Computed values

hexagonal LiO in P63/mmc, P = 1.5 GPa / DFT-PBE / theoretical bandgap energy 2.1 eV; vs measured: LiO (P63/mmc) at ambient pressure: optical gap 3.0 eV (powder, 295 K, UV/Vis diffuse reflectance)
InI in Cmcm, at 4 GPa / PBE0 / theoretical bandgap energy 1.3 eV
AlIn2P2As in I-4m2 / hybrid DFT (HSE06) / theoretical bandgap energy 1.7 eV
KYS2 in R-3m / HSE06@PBE / theoretical bandgap energy 3.4 eV; vs measured: KYS2 (R-3m): band gap 4.01 eV (doped, band edge in photoluminescence excitation)
sphalerite-type CdTe / B3LYP / theoretical bandgap energy 1.9 eV; vs measured: band gap 1.45 eV (298 K)
antifluorite K2Se in Fm-3m / GW (G0W0 from PBEsol) / theoretical bandgap energy 3.8 eV
vacancy-ordered double perovskite SnCs2Cl6 in Fm-3m, P = 1.5 GPa / GLLB-SC / theoretical bandgap energy 4.7 eV; vs measured: SnCs2Cl6 (vacancy-ordered double perovskite, Fm-3m) at ambient pressure: band gap 3.9 eV
sodium zinc phosphide (NaZnP) in F-43m / HSE06@PBE / theoretical bandgap energy 1.4 eV
RbO3Cl in R3m / DFT-PBEsol / theoretical bandgap energy 5.1 eV
khatyrkite (CuAl2) / DFT-PBEsol / theoretical bandgap energy 0.0 eV; vs measured: band gap 0 eV (CuAl2 type, a metal, no gap)
CaLi2GeO4 in I-42m / DFT-PBEsol / theoretical bandgap energy 4.2 eV
zinc-blende AlAs in F-43m, +1% axial strain along [111] at fixed cross-section / GW (G0W0 from PBE) / theoretical bandgap energy 2.0 eV; vs measured: unstrained AlAs (F-43m): band gap 2.16 eV
InAl2N3 in I-4m2 / GLLB-SC / theoretical bandgap energy 3.1 eV
cubic Mg2Si, biaxially strained by -1.5% in the (001) plane / B3LYP / theoretical bandgap energy 1.2 eV; vs measured: unstrained Mg2Si (cubic, Fm-3m): band gap 0.77 eV
ZnSiN2 in P3m1 / HSE06@PBE / theoretical bandgap energy 2.2 eV
potassium lithium selenide (KLiSe) in P4/nmm, biaxially strained by -0.75% in the (110) plane / hybrid DFT (HSE06) / theoretical bandgap energy 3.7 eV